| Crystal | Space group | Case | experimental value | Functional | Remark | V/N [A^3/atom] |
|---|---|---|---|---|---|---|
| α-Li2O | - | under 6 GPa pressure | Li2O (Fm-3m) at ambient pressure: volume = 8.23 Å³/atom (diffraction) | DFT-PBEsol | - | 7.5 |
| NaCl-type SrSe | - | -3% isotropic strain within the (001) plane | unstrained SrSe (Fm-3m): volume = 30.23 Å³/atom (diffraction) | DFT-PBEsol | - | 28.3 |
| A15 Mo3Si | Pm-3n | - | volume = 14.61 Å³/atom (diffraction) | DFT-r2SCAN | - | 14.6 |
| D022 TiAl3 | I4/mmm | -0.8% uniaxial strain along [001] | - | EAM (force field) | doubtful: it relaxed to a cell whose proportions differ from the given one's by over 8% | 16.6 |
| tetragonal ordered CdSe0.5Te0.5 | P-4m2 | - | - | DFT-PBEsol | - | 31.1 |
| rhombohedral RuAl | R-3m | - | RuAl (Pm-3m): volume = 13.39 Å³/atom (diffraction) | DFT-PBEsol | - | 13.2 |
| rock-salt ScS | Fm-3m | - | volume = 17.23 Å³/atom (diffraction) | DFT (LDA) | - | 16.7 |
| tetragonal Sr2CaNSb | P4/mmm | - | - | DFT-PBEsol | - | 25.6 |